DFT results

r2SCAN+U with independent particles and r2SCAN+U's gap, at long wavelengths predicts that monoclinic Ti3Fe7O15 (Cc) has a long-wave birefringence by independent particles of 0.161 and a long-wave refractive index by independent particles of 2.54.

r2SCAN+U with independent particles and r2SCAN+U's gap, at long wavelengths predicts that Cu3Mg2O5 (Cmmm) has a long-wave birefringence by independent particles of 0.990 and a long-wave refractive index by independent particles of 2.60.

r2SCAN with independent particles and HSE06's gap, at long wavelengths predicts that tetragonal BeZnTe2 (I-42d) has a long-wave birefringence by independent particles of 0.034 and a long-wave refractive index by independent particles of 2.69.

r2SCAN+rVV10 with independent particles and G0W0's gap, at long wavelengths predicts that tetragonal SnMgNa2Te4 (I-42m) has a long-wave birefringence by independent particles of 0.242 and a long-wave refractive index by independent particles of 2.66.

r2SCAN+rVV10 with independent particles and HSE06's gap, at long wavelengths predicts that chalcopyrite silver gallium telluride has a long-wave birefringence by independent particles of 0.004 and a long-wave refractive index by independent particles of 3.04. Experimentally, it has a size of the birefringence of 0.017 (at 15000 nm) and a refractive index of 3 (infrared refractive index).

r2SCAN+U with independent particles and r2SCAN+U's gap, at long wavelengths predicts that triclinic CuGd3O6 (P-1) has a long-wave birefringence by independent particles of 0.600 and a long-wave refractive index by independent particles of 2.49.

an independent-particle absorption spectrum (r2SCAN+rVV10, shifted to G0W0's gap) predicts that orthorhombic ZnBa2Sb2 (Ibam) has a long-wave birefringence by independent particles of 0.225, a spread of the onset of absorption between polarisations of 0.17 eV, a long-wave refractive index by independent particles of 3.14, an electronic permittivity by independent particles of 9.87 and a calculated height of the onset of absorption above the band gap of 0.29 eV.

r2SCAN with independent particles and HSE06's gap, at long wavelengths predicts that rhombohedral SrGeB2O6 (R-3) has a long-wave birefringence by independent particles of 0.063 and a long-wave refractive index by independent particles of 1.71.

r2SCAN+rVV10 with independent particles and HSE06's gap, at long wavelengths gives 3R beta-CuSCN (R3m) a long-wave birefringence by independent particles of 0.628 and a long-wave refractive index by independent particles of 2.15.

an independent-particle absorption spectrum (r2SCAN, shifted to HSE06's gap) gives orthorhombic GaScSr2O5 a long-wave birefringence by independent particles of 0.027, a spread of the onset of absorption between polarisations of 0.33 eV, a long-wave refractive index by independent particles of 1.85, an electronic permittivity by independent particles of 3.43, an absorption coefficient at 589 nm of 0.00 per μm and a birefringence at 589 nm, if that lies below the direct gap of 0.028.

r2SCAN+rVV10 with independent particles and HSE06's gap, at long wavelengths predicts that triclinic Zn3Cu6As4S12 (P1) has a long-wave birefringence by independent particles of 0.042 and a long-wave refractive index by independent particles of 2.94.

r2SCAN with independent particles and G0W0's gap, at long wavelengths gives tetragonal HgMg3Te4 (I-42m) a long-wave birefringence by independent particles of 0.010 and a long-wave refractive index by independent particles of 2.38.

r2SCAN with independent particles and HSE06's gap, at long wavelengths predicts that La2Zr2O5Se2 (I4/mmm) has a long-wave birefringence by independent particles of 0.020 and a long-wave refractive index by independent particles of 2.29.

an independent-particle absorption spectrum (r2SCAN, shifted to HSE06's gap) gives chalcopyrite copper gallium diselenide (I-42d) a long-wave birefringence by independent particles of 0.010, a spread of the onset of absorption between polarisations of 0.11 eV, a long-wave refractive index by independent particles of 2.86, an electronic permittivity by independent particles of 8.16 and a calculated height of the onset of absorption above the band gap of 0.09 eV. When CuGaSe2 (I-42d) is measured, the size of the birefringence is 0.007 (ne > no), the refractive index is 2.74 (single crystal, at 2480 nm, at 0.5 eV) and the electronic permittivity is 7.3 (298 K, from refractive index squared).

r2SCAN with independent particles and HSE06's gap, at long wavelengths predicts that triclinic Ru2Ca3O9 (P-1) has a long-wave birefringence by independent particles of 0.211 and a long-wave refractive index by independent particles of 2.37.

an independent-particle absorption spectrum (r2SCAN+rVV10, shifted to HSE06's gap) predicts that cubic Be3ZnSe4 (P-43m) has a long-wave birefringence by independent particles of 0.000, a spread of the onset of absorption between polarisations of 0.00 eV, a long-wave refractive index by independent particles of 2.39, an electronic permittivity by independent particles of 5.72 and a calculated height of the onset of absorption above the band gap of 0.49 eV.